Computed values

We ran BLYP on Ga2Na2GeS6 (Fdd2, no. 43) and found that its energy of formation is -0.86 eV per atom.
We ran HSE06 on BaGa4Se7 (BGSe) (Pc, no. 7) and found that its lattice constant a is 7.701 Å, its lattice constant b is 6.605 Å, its lattice constant c is 14.962 Å and its cell angle β is 120.80 degrees. In experiments on it, a = 7.625, b = 6.511, c = 14.702 Å (X-ray diffraction, on the paper's own axes).
When InVO4 (indium orthovanadate) (Cmcm, no. 63) is calculated with PBE0, the lattice constant a is 5.718 Å, the lattice constant b is 8.575 Å and the lattice constant c is 6.657 Å. Experimentally, it has a = 5.765, b = 8.542, c = 6.592 Å (diffraction, on the paper's own axes).
We ran r2SCAN0 on rutile-type ruthenia and found that its energy of formation is -1.30 eV per atom. Experiment gives it a formation enthalpy of -72.8 kcal/mol (298 K).